Computed values

Q: What does DFT-LDA give for Hf₂Ir₃Ni₃ (Pmmm, orthorhombic) (biaxial ε_∥ = -0.75%, (010) plane)?
A: The DOS within ~0.2 eV of E_F is 0.854 states/eV per atom.

Task: estimate the r²SCAN result for Cu6SnMoS8 (F-43m) (at 8 GPa).
Answer: electron effective mass m* 2.59 m0

Task: estimate the r²SCAN result for NaCdPbSb (F-43m).
Answer: volume per atom 28.4 Å³ per atom

Task: estimate the LAK result for Ca2RhO4 (I4/mmm).
Answer: magnetic moment per atom 0.15 μ_B/atom

Task: estimate the HSE12s result for Nb₃Mo₂CrC₂N₄ (Cm, monoclinic).
Answer: computed bandgap energy 0.00 eV

Task: estimate the MACE-MPA-0 (machine-learned potential) result for DyCuPb (F4̄3m, cubic).
Answer: frequency of the lowest Γ-point optical mode (negative values denote imaginary frequencies) 110.4 cm-1

Q: What does GGA-PBEsol give for Si₄CSn₃ (Pmm2, orthorhombic)?
A: The DOS within ~0.2 eV of E_F is 0.204 states/eV per atom.

Task: estimate the PET-MAD-S 1.6 (machine-learned potential) result for SrPbCu₂As₂ (P3̄m1, trigonal) (remark: without LO-TO splitting).
Answer: highest Γ-point phonon frequency 194 cm-1

Q: What does HSE06+D3(BJ) give for PtTa₂Te₆ (P1̄, triclinic)?
A: The DOS within ~0.2 eV of E_F is 0.329 states/eV per atom.

Task: estimate the HSE result for BaBiS₃ (Pm3̄m, cubic).
Answer: Poisson's ratio ν_H in the Hill approximation 0.278, isotropic aggregate V_P 4.278 km/s, shear sound speed (polycrystalline) 2.374 km/s and θ_D^el 259.2 K

Q: What does GGA-PBEsol give for LaPd₂Sb (Fm3̄m, cubic)?
A: The bulk elastic modulus is 110 GPa.

Task: estimate the HSE result for CaPdSi₂Ge (I4mm, tetragonal).
Answer: computed bandgap energy 0.00 eV

Q: What does r2SCAN+rVV10 give for Ni₂CoTaO₆ (R3, rhombohedral)?
A: The magnetic moment per atom is 0.40 μ_B/atom.

Q: What does AM05 give for Fe₂As₂O₇ (P2₁/c, monoclinic)?
A: The magnetic moment per atom is 0.73 μ_B/atom.

Q: What does rev-vdW-DF2 give for perovskite MgGeO3 (Pnma)?
A: The electron effective mass m* is 0.38 m0.

Task: estimate the r²SCAN result for RaCr₂Bi₂ (I4/mmm, tetragonal) (external pressure of 1 GPa).
Answer: magnetic moment per atom 0.00 μ_B/atom

Task: estimate the DFT-LDA result for 1T-titanium(IV) selenide (under uniaxial strain of +0.75% in the [112̄0] direction).
Answer: computed bandgap energy 0.00 eV
In the lab, unstrained TiSe2 (1T, normal state (1x1x1), P-3m1) shows a band gap of 0.07 eV (300 K, earlier equilibrium experiments).

Q: What does GW (G0W0 from r2SCAN) give for C₂H₁₂F₆N₆Ti (C2/m, monoclinic) (+2.4% biaxial (001) strain at constant perpendicular cell length)?
A: The computed minimum direct band gap is 7.445 eV.

Task: estimate the PET-OMAD-S (machine-learned potential) result for V₄Re₃ (I4/mmm, tetragonal).
Answer: E_f -0.29 eV/atom

Task: estimate the GGA-PBEsol result for La₂NiPtO₆ (C2/m, monoclinic) (FM configuration).
Answer: magnetic moment per atom 0.20 μ_B/atom

Task: estimate the HSE result for Co2Cu3Ni3 (Pm) (remark: doubtful: the cell isn't fully relaxed).
Answer: magnetic moment per atom 0.87 μ_B/atom

Task: estimate the MS-B86bl result for CoNi5 (P-62m).
Answer: magnetic moment per atom 0.87 μ_B/atom

Q: What does HSE give for FeCo₃Ge (Cmcm, orthorhombic) (external pressure of 4 GPa)?
A: The magnetic moment per atom is 1.60 μ_B/atom.

Task: estimate the r²SCAN result for CuAsSe₄ (C2/c, monoclinic).
Answer: volume per atom 26.2 Å³ per atom

Q: What does PET-OMAD-S (machine-learned potential) give for Y₃Sc₃Al₂N₈ (R3m, rhombohedral) (remark: without LO-TO splitting)?
A: The highest Γ-point phonon frequency is 661 cm-1.

Q: What does MACE-MPA-0 (machine-learned potential) give for KLiIrCl₆ (P312, trigonal)?
A: The volume per atom is 28.6 Å³ per atom.

Q: What does HSE06+D3 give for AsOF (Cc) (+2% biaxial strain in the (100) plane)?
A: The volume per atom is 18.1 Å³ per atom.

Task: estimate the r2SCAN+D3(BJ) result for InGa₇Se₅S₃ (P3m1, trigonal) (biaxial ε_∥ = -3%, (0001) plane).
Answer: reciprocal of the direction-averaged inverse hole effective mass 0.484 m0, energy difference ΔE with respect to the unstrained lattice 18.58 meV per atom and average in-plane normal stress (+ tensile, − compressive) -4.293 GPa

Task: estimate the MACE-MPA-0 (machine-learned potential) result for Nb₂Mn₃Co (R3̄m, rhombohedral).
Answer: isotropic shear modulus μ (Hill approximation) 61.21 GPa, VRH Young's modulus 163.5 GPa, c11 256.0 GPa, c12 147.1 GPa, c13 111.2 GPa and c33 247.4 GPa

Task: estimate the optB86b-vdW result for scandium nickel borocarbide (I4/mmm, tetragonal).
Answer: DOS within ~0.4 eV of E_F 0.453 states/eV per atom

Task: estimate the r²SCAN result for a sheet of ordered HfSe₀.₇₅Te₁.₂₅ (isotropic in-plane strain of -0.75%) (remark: doubtful: the gap is so narrow that the bands may be crossed or inverted).
Answer: computed minimum direct band gap 0.129 eV

Task: estimate the r2SCAN+D3(BJ) result for CBrN (R3m, rhombohedral).
Answer: volume per atom 21.7 Å³ per atom